Computed values

Calculations on TaS2 (R-3m) (-0.8% uniaxial strain along [1-100]) with DFT-LDA yield a cell volume per atom of 18 Å³ per atom. Experiment gives unstrained TaS2 (Fmm2) a volume of 35.06 Å³/atom (diffraction).